[HSE06 hybrid DFT] scandium digermanide(100) surface (Cmcm), 3.9 Å thick film: work function φ = 4.13 eV
[DFT-LDA] Sc2TiNbGe2(001) surface (P-4m2), 22.0 Å thick film (remark: doubtful: it includes the strain energy of another functional's geometry): surface energy per unit area = 1.12 J/m²
[HSEsol] KBr2(010) surface (C2/m), 4.9 Å thick film: theoretical energy band gap = 3.49 eV
[r2SCAN meta-GGA] Ni5Cu2Au2 (Immm): magnetic moment per atom = 0.31 μB/atom
[HSE06 hybrid DFT] ordered Mg0.5Hg0.5Se (P21/m), Ag incorporated on the Hg sublattice, 1-in-8 replacement: energy of substitution = 0.96 eV
[PET-OMat-S+D3(BJ) (machine-learned potential)] Mg2ZnAl3Sb3Te3 (Cm): transverse sound velocity vt of the polycrystalline aggregate = 2.199 km/s, ΘD (elastic) = 235.0 K
[HSE06 hybrid DFT] HfTa2TiSe8, I substituting for Se (site 1 of 8) in a sheet, 1 in 32: density of states within about 0.4 eV of the Fermi energy = 0.202 states/eV per atom
[TASK] TiAu2Al, (110) film, approximately 9 Å thick, with Tl on the outermost Al sites: density of states within about 0.2 eV of the Fermi energy = 0.601 states/eV per atom
[r2SCAN meta-GGA] MgAu5As (P4/mmm), Ag incorporated on the Au sublattice (10-fold site), 1-in-20 replacement: cell parameter a = 4.130 Å, lattice parameter c = 7.622 Å, average distance from the dopant site to its 10 nearest neighbors = 2.907 Å, volume change per atom = -0.052 %
[GAM] ZrInSn (Cmcm): density of states within about 0.4 eV of the Fermi energy = 0.491 states/eV per atom
[DFT (PBEsol)] Ca2Ag (P-62m): density of states within about 0.4 eV of the Fermi energy = 0.737 states/eV per atom
[WC] Rb2CrH5 (P4/mmm), neutral Rb vacancy, 32-atom supercell (remark: not the ground state): theoretical largest eigenvalue gap in the neighborhood of the Fermi level = 0.779 eV, theoretical HOMO-LUMO energy gap ΔEHL = 0.000 eV
[LAK] rutile-type ruthenium dioxide, Na incorporated on the Ru sublattice, 1-in-8 replacement: density of states within about 0.4 eV of the Fermi energy = 0.528 states/eV per atom
[HSE06 hybrid DFT] MnPt2Sn4(0001) surface (R-3m), 9.1 Å thick film: density of states within about 0.2 eV of the Fermi energy = 0.388 states/eV per atom, near-EF spin polarization = 28.30 %, largest single-site spin moment (m_max) = 4.312 μ_B
[DFT (PBEsol)] Ga6AlN7 (Cm), neutral interstitial N, 28-atom supercell: total magnetic moment per cell = 1 μ_B, largest single-site spin moment (m_max) = 0.338 μ_B
[DFT (PBEsol)] BaRh2Zn (R-3m): atomic volume = 22.9 Å^3/atom
[r2SCAN+D3(BJ)-ATM] α-strontium metatantalate, Re incorporated on the Ta sublattice, 1-in-8 replacement (remark: doubtful: differences from other cells or methods may come from unequal k-meshes, smearings or other settings): largest single-site spin moment (m_max) = 1.029 μ_B
[r2SCAN meta-GGA] Ti3In (Pm-3m), neutral Ti vacancy, 32-atom supercell: density of states within about 0.4 eV of the Fermi energy = 1.252 states/eV per atom
[DFT (PBEsol)] tetragonal lithium lutetium fluoride: atomic volume = 11.4 Å^3/atom
[DFT (PBEsol)] Mn2Co3Ni3 (P4mm), neutral N at an interstitial site, 32-atom cell, μi = μi(pure element): E_form = -0.17 eV
[DFT-LDA] LaZnNiGe2 (I-4m2) (remark: doubtful: it includes the strain energy of another functional's geometry): heat of formation = -0.64 eV atom⁻¹
[r2SCAN meta-GGA] Ba4Sr4Ca5(101) surface (I4/m), 11.0 Å thick film: work function φ = 2.52 eV
[r2SCAN+SOC] La3GeN (C2/m), neutral La vacancy (14-fold site), 30-atom supercell: density of states within about 0.4 eV of the Fermi energy = 0.667 states/eV per atom
[EV93] K2NiF4-type barium orthostannate, Rh incorporated on the Sn sublattice, 1-in-5 replacement: total magnetic moment per cell = 1 μ_B, largest single-site spin moment (m_max) = 0.585 μ_B
[r2SCAN meta-GGA] HfNb2Zr3GeSi2 (Amm2): atomic volume = 18.7 Å^3/atom
[MACE-MPA-0+D3(BJ) (machine-learned potential)] TiSnS4 (P3m1), neutral Sn vacancy (site 1 of 2), 36-atom cell, from the pure elements: E_form = 5.67 eV
[r2SCAN meta-GGA] YPt2Ni3 (P6/mmm) (remark: doubtful): near-EF spin polarization = -42.59 %, largest single-site spin moment (m_max) = 0.631 μ_B
[r2SCAN+D3(BJ)] cadmium iodide (P-3m1), sheet, 4L: theoretical minimum direct energy gap = 2.889 eV [lab value: CdI2 (P63mc): smallest direct gap = 3.8 eV (at an unstated temperature, by optical reflectivity, on a single crystal)]
[r2SCAN meta-GGA] Fe5Pt5Pd2, (100) film, approximately 12 Å thick, indexed in the ordered unit cell, with Ni on the outermost Fe sites: density of states within about 0.2 eV of the Fermi energy = 0.628 states/eV per atom, near-EF spin polarization = -38.55 %, largest single-site spin moment (m_max) = 3.438 μ_B
[r2SCAN+rVV10] VFePtPd(100) surface (I-4m2), 7.5 Å thick film (remark: doubtful): density of states within about 0.2 eV of the Fermi energy = 0.851 states/eV per atom, near-EF spin polarization = -31.71 %, largest single-site spin moment (m_max) = 3.300 μ_B
[SCAN+rVV10] Rb2MgCl2Br2 (I4/mmm), neutral Br vacancy, 35-atom supercell: total magnetic moment per cell = 1 μ_B, largest single-site spin moment (m_max) = 0.069 μ_B
[DFT-LDA] ZnGeN2 (R3m), (11-20) surface, 6.4 Å film: EA = 5.13 eV